Computed values

Task: estimate the r2SCAN result for platinum nickel silicide (PtNiSi2) (Pm, monoclinic) (+0.8% (001) biaxial strain).
Answer: mean atomic volume 13.6 Å³ per atom

Task: estimate the r2SCAN result for ordered Sc0.25Al0.75N (R3m, rhombohedral).
Answer: bulk modulus 189 GPa

Q: What does HSE06 give for lead cadmium telluride (PbCd2Te3) (P3m1, trigonal)?
A: The mean atomic volume is 39.1 Å³ per atom.

Task: estimate the LDA result for lithium cadmium gallium selenide (LiCd2GaSe4) (I-4, tetragonal).
Answer: elastic tensor component C13 41.92 GPa, elastic tensor component C33 62.37 GPa, elastic tensor component C44 21.24 GPa, Poisson's ratio ν_H in the Hill approximation 0.350, isotropic aggregate V_P 3.732 km s⁻¹ and transverse sound velocity v_t of the polycrystalline aggregate 1.795 km s⁻¹

Task: estimate the r2SCAN result for scandium cesium molybdenum oxide (ScCsMo2O8) (P-3m1, trigonal).
Answer: mean atomic volume 19.9 Å³ per atom

Task: estimate the PBEsol result for copper bismuth sulfide (Cu3BiS4) (P-43m, cubic).
Answer: formation energy from the elements -0.24 eV per atom

Task: estimate the r2SCAN result for AlB4N5 (I-4, tetragonal) ([001] axis strained uniaxially by -1.5%).
Answer: calculated lowest direct bandgap 5.425 eV

Task: estimate the BEEF-vdW result for Cd3Pb2Se4Te (R3m, rhombohedral).
Answer: mean atomic volume 36.0 Å³ per atom

Q: What does rev-vdW-DF2 give for lead(II) selenide (P6_3mc, hexagonal)?
A: The bulk modulus is 23 GPa.
As measured, PbSe (rock salt, Fm-3m) has a bulk modulus of 47.9 GPa (298 K, high-pressure neutron powder diffraction).

Q: What does PET-OMAD-S+D3(BJ) (machine-learned potential) give for indium gallium selenide (In5GaSe6) (Cm, monoclinic) (+2% (001) biaxial strain)?
A: The E_strained − E_unstrained is 5.267 meV/atom and the average in-plane stress (tensile positive) is 1.567 GPa.

Q: What does PBEsol give for silver nickel sulfide (AgNiS2) (P6_3/mmc, hexagonal) (+2.25% (0001) biaxial strain, out-of-plane dimension fixed)?
A: The near-Fermi-level density of states (DOS, window half-width ≈ 0.2 eV) is 0.649 states/eV per atom, the E_strained − E_unstrained is 8.668 meV/atom and the average in-plane stress (tensile positive) is 3.647 GPa.

Q: What does mBEEF give for lithium bismuth niobium selenide (LiBi2NbSe6) (C2/m, monoclinic) (remark: doubtful: it includes the strain energy of another functional's geometry)?
A: The formation energy from the elements is -0.45 eV per atom.

Task: estimate the PBEsol result for Ba6Zn2HgIn3 intermetallic (Immm, orthorhombic).
Answer: mean atomic volume 34.7 Å³ per atom

Q: What does HSE06 give for AlB2N3 (P6_3/m, hexagonal)?
A: The calculated lowest direct bandgap is 4.164 eV and the directionally averaged hole effective mass (harmonic mean) is 1.184 m0.

Task: estimate the PET-MAD-S 1.6 (machine-learned potential) result for TaTiNbMo3 intermetallic (P2_1/m, monoclinic).
Answer: formation energy from the elements -0.10 eV per atom

Task: estimate the LAK result for Ca3In2O6 (I4/mmm).
Answer: directionally averaged hole effective mass (harmonic mean) 0.931 m0